Calculated properties

[r2SCAN meta-GGA] monoclinic TiWNi2Si2 in P2_1/m: unit-cell parameter a = 6.088 Å, unit cell dimension b = 3.621 Å, cell parameter along the c axis = 6.931 Å, density ρ = 8.811 g/cm^3, average nearest-neighbor distance = 2.367 Å, ∠(a, c) of the conventional cell = 91.20 °
[DFT (PBEsol)] rhombohedral FeAu in R-3m, spin polarisation off: unit-cell parameter a = 2.719 Å, cell parameter along the c axis = 12.83 Å, density ρ = 15.34 g/cm^3, average nearest-neighbor distance = 2.653 Å
[HSE06 hybrid DFT] SnB2VO6 in R-3: unit-cell parameter a = 4.867 Å, cell parameter along the c axis = 16.01 Å, density ρ = 4.357 g/cm^3, average nearest-neighbor distance = 1.544 Å, shortest V–neighbor distance in the first coordination shell = 1.924 Å, maximum first-shell bond length around vanadium = 1.924 Å
[DFT (PBEsol)] trigonal RbNaIrF6 in P312: unit-cell parameter a = 5.736 Å, cell parameter along the c axis = 5.839 Å, density ρ = 4.139 g/cm^3, average nearest-neighbor distance = 2.082 Å
[r2SCAN meta-GGA] post-perovskite Fe2O3, (010) in-plane biaxial strain of -1.2%: unit-cell parameter a = 2.799 Å, unit cell dimension b = 9.470 Å, cell parameter along the c axis = 7.120 Å, density ρ = 5.619 g/cm^3, average nearest-neighbor distance = 2.006 Å, shortest O–neighbor distance in the first coordination shell = 2.006 Å [measured: unstrained Fe2O3 (haematite (α), R-3c): density 5.3 g/cm³]
[r2SCAN meta-GGA] cubic BaRhSi in P2_13: unit-cell parameter a = 6.641 Å, density ρ = 6.085 g/cm^3, average nearest-neighbor distance = 2.574 Å, shortest Si–neighbor distance in the first coordination shell = 2.375 Å, maximum first-shell bond length around silicon = 2.375 Å
[DFT (PBEsol)] triclinic Li4In2Al2Se3S5 in P1: unit-cell parameter a = 6.748 Å, unit cell dimension b = 6.765 Å, cell parameter along the c axis = 8.098 Å, density ρ = 3.321 g/cm^3, average nearest-neighbor distance = 2.354 Å, shortest Al–neighbor distance in the first coordination shell = 2.259 Å
[r2SCAN meta-GGA] orthorhombic PdAg2Se in Cmcm, (001) in-plane biaxial strain of -2.25%: unit-cell parameter a = 7.974 Å, unit cell dimension b = 6.092 Å, cell parameter along the c axis = 6.060 Å, density ρ = 9.051 g/cm^3, average nearest-neighbor distance = 2.525 Å, shortest Pd–neighbor distance in the first coordination shell = 2.430 Å
[r2SCAN meta-GGA] tetragonal PdCuAsO in P4/nmm: unit-cell parameter a = 3.917 Å, cell parameter along the c axis = 8.606 Å, density ρ = 6.561 g/cm^3, average nearest-neighbor distance = 2.227 Å, shortest O–neighbor distance in the first coordination shell = 1.982 Å, maximum first-shell bond length around oxygen = 1.982 Å
[DFT (PBEsol)] Ga2AsSb in R3m: unit-cell parameter a = 4.169 Å, cell parameter along the c axis = 40.83 Å, density ρ = 5.450 g/cm^3, average nearest-neighbor distance = 2.515 Å, shortest Ga–neighbor distance in the first coordination shell = 2.448 Å, maximum first-shell bond length around gallium = 2.650 Å
[r2SCAN meta-GGA] Sc2AsTe in R-3m: unit-cell parameter a = 3.981 Å, cell parameter along the c axis = 20.05 Å, density ρ = 5.293 g/cm^3, average nearest-neighbor distance = 2.777 Å, shortest Sc–neighbor distance in the first coordination shell = 2.706 Å, maximum first-shell bond length around scandium = 2.991 Å
[r2SCAN meta-GGA] orthorhombic SrLaCuS3 in Cmcm, under uniaxial strain of +1.6% in the [010] direction: unit-cell parameter a = 4.040 Å, unit cell dimension b = 13.18 Å, cell parameter along the c axis = 10.81 Å, density ρ = 4.460 g/cm^3, average nearest-neighbor distance = 2.556 Å, shortest La–neighbor distance in the first coordination shell = 2.870 Å
[HSE06 hybrid DFT] MgS in F-43m: unit-cell parameter a = 5.663 Å, density ρ = 2.062 g/cm^3, average nearest-neighbor distance = 2.452 Å, shortest distance between magnesium and a neighbouring atom = 2.452 Å [measured: a = 5.62 Å (zincblende); MgS (NaCl type, Fm-3m): density 2.66 g/cm³]
[r2SCAN meta-GGA] monoclinic NaGaCl3Br in Cm, under uniaxial strain of -1.2% in the [010] direction: unit-cell parameter a = 9.825 Å, unit cell dimension b = 9.987 Å, cell parameter along the c axis = 7.245 Å, density ρ = 2.607 g/cm^3, average nearest-neighbor distance = 2.320 Å, shortest Br–neighbor distance in the first coordination shell = 2.329 Å
[r2SCAN meta-GGA] rhombohedral Ir2Pt3 in R-3m: unit-cell parameter a = 2.760 Å, cell parameter along the c axis = 33.92 Å, density ρ = 21.59 g/cm^3, average nearest-neighbor distance = 2.721 Å
[r2SCAN meta-GGA] rhombohedral CdSe in R3m: unit-cell parameter a = 4.342 Å, cell parameter along the c axis = 31.88 Å, density ρ = 5.494 g/cm^3, average nearest-neighbor distance = 2.658 Å [measured: CdSe (hexagonal, P63mc): density 5.68 g/cm³ (single crystal, 293 K)]
[r2SCAN+D3(BJ)] monoclinic C7H3IN4 in P2_1, at p = 1.5 GPa: unit-cell parameter a = 4.159 Å, unit cell dimension b = 6.713 Å, cell parameter along the c axis = 13.02 Å, density ρ = 2.501 g/cm^3, average nearest-neighbor distance = 1.261 Å, shortest H–neighbor distance in the first coordination shell = 1.078 Å [measured: C7H3IN4 (P21): a = 4.325, b = 6.907, c = 13.398 Å (100 K, X-ray diffraction, on the paper's own axes)]
[HSE06+D3] triclinic C2H4FNS in P-1, at p = 2 GPa: unit-cell parameter a = 4.938 Å, unit cell dimension b = 5.673 Å, cell parameter along the c axis = 7.118 Å, density ρ = 1.708 g/cm^3, average nearest-neighbor distance = 1.186 Å, maximum first-shell bond length around hydrogen = 1.093 Å
[r2SCAN+D3(BJ)] triclinic C7H3ClN2O2 in P-1, at p = 3 GPa: unit-cell parameter a = 6.805 Å, unit cell dimension b = 6.873 Å, cell parameter along the c axis = 7.477 Å, density ρ = 1.936 g/cm^3, average nearest-neighbor distance = 1.220 Å, shortest N–neighbor distance in the first coordination shell = 1.155 Å [measured: C7H3ClN2O2 (P-1): a = 7.226, b = 7.761, c = 7.797 Å (single crystal, 294 K, single-crystal X-ray diffraction, on the paper's own axes)]
[r2SCAN meta-GGA] rhombohedral BaSrIrMg in R3m: unit-cell parameter a = 4.549 Å, cell parameter along the c axis = 25.09 Å, density ρ = 4.891 g/cm^3, average nearest-neighbor distance = 2.975 Å, shortest Ba–neighbor distance in the first coordination shell = 3.373 Å, maximum first-shell bond length around barium = 3.399 Å
[r2SCAN meta-GGA] trigonal PdAuSn2 in P-3m1, at p = 2 GPa: unit-cell parameter a = 4.159 Å, cell parameter along the c axis = 5.600 Å, density ρ = 10.70 g/cm^3, average nearest-neighbor distance = 2.754 Å, avg. NN distance at the Sn site (6 neighbors) = 2.780 Å
[DFT (PBEsol)] monoclinic AgZnNbO4 in C2, ordered variant in I-4: unit-cell parameter a = 7.210 Å, unit cell dimension b = 8.668 Å, cell parameter along the c axis = 5.097 Å, density ρ = 4.866 g/cm^3, average nearest-neighbor distance = 1.933 Å
[DFT (PBEsol)] rhombohedral Cr5Al2CN2 in R-3m, spin polarisation off: unit-cell parameter a = 2.835 Å, cell parameter along the c axis = 44.41 Å, density ρ = 5.703 g/cm^3, average nearest-neighbor distance = 2.072 Å
[r2SCAN meta-GGA] cubic Ba2PtNiO6 in Fm-3m: unit-cell parameter a = 8.046 Å, density ρ = 7.961 g/cm^3, average nearest-neighbor distance = 2.158 Å
[HSE06+D3] C8H4N2 in P21/c: unit-cell parameter a = 3.919 Å, unit cell dimension b = 6.962 Å, cell parameter along the c axis = 11.87 Å, density ρ = 1.331 g/cm^3, average nearest-neighbor distance = 1.147 Å, ∠(a, c) of the conventional cell = 99.37 ° [measured: a = 3.868, b = 7.08, c = 12.127 Å (single crystal, 293 K, single-crystal diffraction, on the paper's own axes)]
[HSE06 hybrid DFT] tetragonal LaAsO4 in I4_1/amd, (001) in-plane biaxial strain of -1%: unit-cell parameter a = 7.329 Å, cell parameter along the c axis = 6.602 Å, density ρ = 5.204 g/cm^3, average nearest-neighbor distance = 1.815 Å, shortest La–neighbor distance in the first coordination shell = 2.430 Å, maximum first-shell bond length around lanthanum = 2.575 Å
[r2SCAN meta-GGA] orthorhombic LaTiNO2 in Pmma: unit-cell parameter a = 5.621 Å, unit cell dimension b = 3.855 Å, cell parameter along the c axis = 5.682 Å, density ρ = 6.279 g/cm^3, average nearest-neighbor distance = 2.082 Å
[r2SCAN meta-GGA] monoclinic Pd7Al3 in C2/m, (010) in-plane biaxial strain of -1.6%: unit-cell parameter a = 13.38 Å, unit cell dimension b = 4.129 Å, cell parameter along the c axis = 5.328 Å, density ρ = 9.640 g/cm^3, average nearest-neighbor distance = 2.525 Å, shortest Al–neighbor distance in the first coordination shell = 2.504 Å
[r2SCAN meta-GGA] orthorhombic La2Ag3Ni in Pmm2: unit-cell parameter a = 3.788 Å, unit cell dimension b = 4.725 Å, cell parameter along the c axis = 7.886 Å, density ρ = 7.768 g/cm^3, average nearest-neighbor distance = 2.771 Å
[r2SCAN meta-GGA] 21H-SiC in P3m1, (0001) in-plane biaxial strain of +1.5%: unit-cell parameter a = 3.125 Å, cell parameter along the c axis = 52.72 Å, density ρ = 3.136 g/cm^3, average nearest-neighbor distance = 1.892 Å, shortest C–neighbor distance in the first coordination shell = 1.890 Å, maximum first-shell bond length around carbon = 1.909 Å [measured: unstrained SiC (19H, P3m1): a = 3.08, c = 47.85 Å; unstrained SiC (4H, P63mc): density 3.16 g/cm³]
[HSE06+D3] rhombohedral Bi2Te3, under uniaxial strain of +2.4% in the [0001] direction: unit-cell parameter a = 4.363 Å, cell parameter along the c axis = 31.92 Å, density ρ = 7.580 g/cm^3, average nearest-neighbor distance = 3.085 Å, shortest Te–neighbor distance in the first coordination shell = 3.045 Å, maximum first-shell bond length around tellurium = 3.248 Å [measured: unstrained Bi2Te3 (Sb2Te3 type, R-3m): a = 4.35, c = 30.3 Å; unstrained Bi2Te3 (tetradymite structure, R-3m): density 7.86 g/cm³ (from X-ray cell)]
[r2SCAN meta-GGA] tetragonal WMoGeSi3 in P4mm: unit-cell parameter a = 3.236 Å, cell parameter along the c axis = 7.915 Å, density ρ = 8.751 g/cm^3, average nearest-neighbor distance = 2.594 Å, shortest Ge–neighbor distance in the first coordination shell = 2.621 Å, maximum first-shell bond length around germanium = 2.691 Å